CaIn4Sb2 (C2/m) | HSE12 | calculated electronic band gap 0.00 eV
Al3Os2Mn (Cmmm) | PBEsol+DMFT | calculated electronic band gap 0.00 eV
SnCdMgSe2S (Cm) | mBEEF (remark: doubtful: it includes the strain energy of another functional's geometry) | ΔH_f -0.71 eV per atom
HfNb2CN2 (I4mm) | HSE06 hybrid DFT | atomic volume 11.2 A^3/atom
B2AsP (Cm) | r2SCAN meta-GGA | atomic volume 12.6 A^3/atom
Sn3Si7 (I-4m2), -1.5% uniaxial strain along [110] | DFT (PBEsol) | lowest ω_opt(Γ) (< 0 if imaginary) 27.85 cm⁻¹
PdLaP (F-43m) | HSE06 hybrid DFT | atomic volume 22.7 A^3/atom
Mg2Hg2S3Se (Pmm2), cell parameters taken from Cd2Mg2S3Se | evGW0@r²SCAN | calculated smallest valence-to-conduction band gap at the same k-point 2.062 eV
Ni2SrAs2 (I4/mmm), -1.5% biaxial strain parallel to (100) | optB88-vdW | density of electronic states g(E) within roughly 0.2 eV on either side of the Fermi level 0.591 states/eV per atom | strain energy per atom 3.393 meV per atom | half-trace of the in-plane stress tensor (compression negative) -2.107 GPa
V2Mg3O8 (Cmce), uniaxially strained by +1.2% along [001] | r2SCAN meta-GGA | unit cell dimension a 6.014 angstrom | lattice parameter b 11.40 angstrom | lattice constant c 8.383 angstrom | density ρ 3.498 g/cm^3 | mean nearest-neighbour distance 1.791 angstrom | shortest Mg nearest-neighbour distance 2.018 angstrom [observed: V2Mg3O8 (Cmce): a = 6.062, b = 11.44, c = 8.315 Å (powder, 298 K, X-ray diffraction, on the paper's own axes); unstrained V2Mg3O8 (orthorhombic, Cmce): density 3.473 g/cm³ (calculated from X-ray cell)]
B20 NiSi, uniaxially strained by -2.4% along [001] | PET-MAD-S 1.6 (machine-learned potential) (remark: without LO-TO splitting) | maximum zone-center phonon frequency (no LO-TO splitting) 388 cm⁻¹ [observed: NiSi (Pnma): highest zone-centre phonon 398 cm⁻¹ (film, Raman scattering at room temperature)]
AlPd3 (P63/mmc) | SevenNet-0 (machine-learned potential) | lowest ω_opt(Γ) (< 0 if imaginary) -47.49 cm⁻¹
ZrCaK2S4 (P2/m) | PET-OMat-S (machine-learned potential) (remark: without LO-TO splitting) | maximum zone-center phonon frequency (no LO-TO splitting) 300 cm⁻¹
Pb2BeMgP4 (I-4) | DFT-LDA (remark: doubtful: the gap is so narrow that the bands may be inverted) | electron effective mass 0.06 m₀
Pd5Rh (P4/mmm), -3% biaxial strain parallel to (100) | TM | density of electronic states g(E) within roughly 0.2 eV on either side of the Fermi level 1.816 states/eV per atom | strain energy per atom 25.17 meV per atom | half-trace of the in-plane stress tensor (compression negative) -8.927 GPa
PbGe3 (Cmcm) | DFT (PBEsol) | Debye temperature from elastic wave velocities 229.9 K
TiTaNb2Ge2 (P4mm) | SevenNet-0 (machine-learned potential) (remark: doubtful: the cell is unstable against strain in DFT) | single-crystal elastic constant C44 57.14 GPa | Poisson's ratio (Hill) 0.394
Ni6ScP4 (P-6m2) | DFT-LDA | density of electronic states g(E) within roughly 0.4 eV on either side of the Fermi level 0.541 states/eV per atom
Al2Ga3Sb5 (C2) | r2SCAN meta-GGA | ΔH_f -0.25 eV per atom
SnSiGe2 (P3m1), pressure: 1.5 GPa | r2SCAN meta-GGA | atomic volume 24.4 A^3/atom
BiInO4 (P2/c), +1.5% biaxial strain parallel to (001) | r2SCAN meta-GGA | strain energy per atom 4.183 meV per atom | half-trace of the in-plane stress tensor (compression negative) 3.338 GPa
chalcopyrite ZnGeAs2, uniaxially strained by -1% along [100] | r2SCAN meta-GGA | lowest ω_opt(Γ) (< 0 if imaginary) 74.40 cm⁻¹
Al2Ga3InP2As4 (P1) | r2SCAN meta-GGA | mean bond length at the In site for 4-fold coordination 2.584 angstrom
zinc-blende GaN (F-43m), ε_biax = -3% in the (110) plane, all other strains zero | PBEsol+D3 | calculated electronic band gap 1.89 eV [observed: unstrained GaN (zincblende, F-43m): band gap 3.3 eV (0 K)]